## tetragonal PbHfO3 (P4mm, tetragonal)
MS2 results
theoretical smallest direct gap: 2.711 eV
experimental value: PbHfO3 (perovskite, Pbam): band gap = 3.4 eV (optical measurement)

## Pb2Sc2Se5 (P-3m1), P-3m1 order with 43% unlike pairs
rev-vdW-DF2 results
energy of formation: -1.1 eV/atom